First-principles data

V$_2$MgO$_6$ (010) in C2/m, 6.9 Å thick film | DFT-LDA | valence band maximum below the vacuum level: 7.90 eV
TiB in Pnma, (001) surface, 11.3 Å film | DFT-LDA | calculated bandgap: 0.00 eV; vs experiment: bulk TiB (Pnma): band gap = 0 eV (a metal, no gap)
half-Heusler SnNiHf (110), 4.3 Å thick film | r2SCAN meta-GGA | calculated bandgap: 0.48 eV; vs experiment: SnNiHf (F-43m): band gap = 0.49 eV (roughly, above 200 K, from the activation of conduction, on a single crystal)
ordered Mg$_{0.5}$Zn$_{0.5}$O (11$\bar{2}$0) in P3m1, 6.5 Å thick film | HSE06@PBE | valence band maximum below the vacuum level: 7.27 eV
CuTh$_2$ (101) in I4/mcm, 6.7 Å thick film | DFT (PBEsol) | workfunction: 3.30 eV
ilmenite-type NbLiO$_3$ | B3LYP+D3(BJ)-ATM | calculated bandgap: 5.83 eV; vs experiment: NbLiO3 (R3c): optical gap = 3.78 eV
Pt in Fm-3m, (001) surface, 5.9 Å film | PBE+SOC | workfunction: 5.55 eV; vs experiment: Pt (fcc, Fm-3m): work function = 5.65 eV (polycrystal)
CuCoTe$_4$ in P2$_1$/c | DFT (PBE) (remark: doubtful: it includes the strain energy of another functional's geometry) | formation energy from the elements: -0.09 eV atom⁻¹
wurtzite MgO in P63mc, (11-20) surface, 8.3 Å film | HSE06@PBE | calculated bandgap: 4.69 eV; vs experiment: bulk MgO (Fm-3m): band gap = 7.6 eV
WSSe in Cm, ultrathin sheet, 2 layers thick | vdW-DF-cx (remark: doubtful) | valence band maximum below the vacuum level: 5.24 eV
Si2N2O in Cmc21, (110) surface, 4.7 Å film | PBE+D2 (remark: doubtful: it includes the strain energy of another functional's geometry) | surface energy γ: 1.91 J m⁻²
rocksalt HfN in Fm$\bar{3}$m | DFT (PBE) | formation energy from the elements: -1.65 eV atom⁻¹; vs experiment: formation enthalpy = -374 kJ/mol (298 K)
rock-salt LaAs in Fm-3m, (001) surface, 6.2 Å film | PBE+SOC | workfunction: 3.54 eV
BaSb$_2$O$_6$ in P$\bar{3}$1m, neutral O vacancy, 27-atom host supercell, chemical potentials taken from the elemental phases | r2SCAN+D3(BJ) (remark: doubtful: it includes the strain energy of another functional's geometry) | defect formation energy: 4.14 eV
ordered MoS$_{1.25}$Se$_{0.75}$ in P3m1, neutral S antisite on the Mo site (site 4 of 4), cell size N$_{atoms}$ = 36 | PBE+D3(BJ) (remark: doubtful) | total spin magnetic moment of the cell: 0.138 μ_B | maximum site-projected spin moment: 0.025 μ_B
VNiSi in F-43m, (110) surface, 3.9 Å film | DFT (PBE) | net spin moment: 0.33 Bohr magnetons per atom
ZrLiSiP in P4/nmm, substitutional Zn on the Li site, substitution level 1/8 | PET-MAD-S 1.6 (machine-learned potential) | energy of substitution: 0.78 eV
IrRu in P$\bar{6}$m2 | DFT-LDA | density of electronic states g(E) within roughly 0.2 eV on either side of the Fermi level: 0.866 states/eV per atom | avg. Fermi velocity v$_F$: 5.618 10⁵ m/s
SnSi7C8 in R3m, Ga substituting for Si (site 5 of 7), 4.76% Ga | PW91 | calculated largest energy gap near the Fermi level: 0.491 eV | calculated ε(lowest unoccupied) − ε(highest occupied): 0.000 eV
Ag$_3$Pt (111) in Pm$\bar{3}$m, 4.6 Å thick film | PW91 (remark: doubtful) | density of electronic states g(E) within roughly 0.2 eV on either side of the Fermi level: 0.351 states/eV per atom
Hf$_2$Si in I4/mcm, neutral H at an interstitial site, 24-atom cell, Si-rich growth conditions | DFT (PBE) (remark: doubtful: it includes the strain energy of another functional's geometry) | defect formation energy: -0.52 eV
InGa2AlO6 in R3 | DFT-LDA | formation energy from the elements: -2.40 eV atom⁻¹
SnGeO4 in P21212, (010) surface, 10.2 Å film | DFT (PBE) | mean distance to the closest neighbouring atom: 1.883 angstrom | height difference between the highest and lowest nuclei in the film: 9.774 angstrom | shortest interatomic distance: 1.759 angstrom
Sn$_2$CGe in R3m, substitutional In on the Sn site (3-fold site), substitution level 1/14 | DFT (PBE) | density of electronic states g(E) within roughly 0.4 eV on either side of the Fermi level: 0.159 states/eV per atom
trigonal WVS3Se in P3m1 | DFT-LDA | density of electronic states g(E) within roughly 0.4 eV on either side of the Fermi level: 0.399 states/eV per atom | spin polarisation in the vicinity of the Fermi level: -10.02 % | maximum site-projected spin moment: 0.370 μ_B
AgNi, thin film exposing the (110) face, around 8 angstroms thick, outermost silver swapped out for gold | DFT (PBEsol) | mean distance to the closest neighbouring atom: 2.568 angstrom | vertical distance between the top and bottom atoms: 6.641 angstrom | shortest interatomic distance between a substituted site and the remainder of the film: 2.544 angstrom
Si3Sn2C in P321 | DFT (PBEsol) (remark: doubtful) | ε$_s$: 19.4
RhCuAg2 in Cmmm | DFT (PBEsol) | V/N: 14.6 A^3/atom
Cu, (110) film, about 9 Å thick, with Ni for the outermost Cu | DFT (PBEsol) | workfunction: 4.68 eV
YRh2 in Fd-3m, La substituting for Y, 25% La | r2SCAN meta-GGA | lattice parameter a: 7.546 angstrom | mean distance between the dopant and its 16 nearest neighbours: 3.181 angstrom | change in cell volume per atom: 1.705 %
ordered Al$_{0.5}$Ga$_{0.5}$N in Cm, neutral Ga vacancy, (11$\bar{2}$0)-oriented, in-plane biaxial strain of -1%, supercell size 32 atoms | r2SCAN+D4 | total spin magnetic moment of the cell: 3 μ_B | maximum site-projected spin moment: 0.493 μ_B
InSc$_2$N$_3$ (10$\bar{1}$0) in P$\bar{3}$m1, 5.6 Å thick film | DFT (PBEsol) | surface energy γ: 2.82 J m⁻²